compound, symmetry, case, theory, remark, result, expt.
cubic strontium titanium trioxide, -, "uniaxial ε_[111] = +1.6%, ε_⊥ = 0", rigid-ion Morse (force field), without LO-TO splitting, maximum zone-center phonon frequency (no LO-TO splitting) 686 1/cm, "unstrained SrTiO3 (cubic perovskite, Pm-3m): highest zone-centre phonon 546.1 cm⁻¹ (single crystal, 300 K, FTIR reflectivity)"
BaFe₂P₂, #139, under biaxial strain of -3% in the (100) plane, DFT-PBEsol, -, average DOS within approximately ±0.2 eV of the Fermi level 0.478 states/eV per atom; energy difference ΔE with respect to the unstrained lattice 19.00 meV atom⁻¹; average in-plane stress (tensile positive) -6.008 GPa, -
Ba₅V₃Cr₂O₁₅, #8, -, PBE+U, -, lattice parameter a 9.977 Å; b-axis length 5.757 Å; lattice constant c 11.79 Å; conventional unit-cell parameter β 90.60 deg, -
TiCu, #187, at 1.5 GPa, DFT (r2SCAN), -, volumetric strain -1.263 %, -
4H-SiC, P63mc, +0.75% biaxial strain in the (0001) plane, PET-OMat-S (machine-learned potential), -, atomic volume 10.6 Å³ per atom, "unstrained SiC (24-layer polytype, R3m): volume 10.37 Å³/atom (diffraction)"
rutile nickelous fluoride, -, +0.8% axial strain in the [110] direction, PET-OMat-S (machine-learned potential), -, atomic volume 11.6 Å³ per atom, unstrained NiF2 (P42/mnm): volume 11.11 Å³/atom (diffraction)
Bi₂ScAlO₆, #123, at 6 GPa, DFT-PBEsol, -, volumetric strain -3.074 %, -
MgLaYO4, I4mm, -, MACE-MPA-0 (machine-learned potential), -, atomic volume 13.1 Å³ per atom, -
VMnB₄, #47, under biaxial strain of +2.4% in the (100) plane, MACE-MPA-0 (machine-learned potential), -, atomic volume 7.9 Å³ per atom, -
Sc₂ZrAs₂Se₂, #47, under biaxial strain of -1% in the (001) plane, DFT (LDA), -, lattice parameter a 5.228 Å; b-axis length 5.241 Å; lattice constant c 5.323 Å; volumetric mass density 5.567 g cm⁻³; avg. NN distance r_NN 2.615 Å; shortest Sc–neighbor distance in the first coordination shell 2.614 Å, -
GST-124, -, two-dimensional crystal, DFT (r2SCAN), doubtful, VBM depth below vacuum 4.69 eV, -
TiSi₂C₃, #119, under biaxial strain of -1% in the (001) plane, HSEsol, -, calculated E_g 1.54 eV, -
rutile ruthenia, -, under biaxial strain of +1.2% in the (001) plane, DFT-PBEsol, -, lattice parameter a 4.522 Å; lattice constant c 3.065 Å; volumetric mass density 7.051 g cm⁻³; avg. NN distance r_NN 1.949 Å; shortest O–neighbor distance in the first coordination shell 1.949 Å; distance from O to its farthest first-shell neighbor 1.977 Å, "unstrained RuO2 (P42/mnm): a = 4.49, c = 3.106 Å, density 7 g/cm³"
KLiSe, #129, +1.6% axial strain in the [100] direction, r2SCAN+D3(BJ), -, calculated E_g 3.32 eV, -
alpha-cuprous tetrachloroaluminate, -, -, rSCAN, -, calculated minimum direct energy gap 3.237 eV, "optical gap 4.39 eV (powder, diffuse reflectance)"
SmHfSi, #139, at 3 GPa, DFT-PBE, -, average DOS within approximately ±0.2 eV of the Fermi level 2.965 states/eV per atom; spin polarization near the Fermi level 76.67 %; maximum spin magnetic moment on a single atom 5.669 μ_B, -
TaTiV2O8, Cm, -2% biaxial strain in the (001) plane, DFT-PBEsol, -, magnetization M 0.25 μB per atom, -
TiCo₆Ge₃Si₃, #187, at 6 GPa, DFT (LDA), -, calculated E_g 0.00 eV, -
NbW₂CN₂, #156, at 8 GPa, DFT-PBEsol, -, average DOS within approximately ±0.4 eV of the Fermi level 0.512 states/eV per atom, -
Sn₂HfGeN₄, #8, -, PET-OMat-S (machine-learned potential), without LO-TO splitting, maximum zone-center phonon frequency (no LO-TO splitting) 751 1/cm, -
In3GaSe3S, -, "sheet, +1.5% biaxial strain in its plane", DFT (LDA), -, calculated E_g 1.31 eV, -
ordered Hf₀.₅Ti₀.₅Si, #11, -, PET-OMAD-S (machine-learned potential), -, atomic volume 15.7 Å³ per atom, -
MoNbS2Se2, P-6m2, -, DFT-PBE, doubtful: it includes the strain energy of another functional's geometry, heat of formation -0.80 eV per atom, -
iron dichloride, #12, +1.5% axial strain in the [010] direction, rev-vdW-DF2, not the ground state; doubtful, average DOS within approximately ±0.4 eV of the Fermi level 0.947 states/eV per atom, -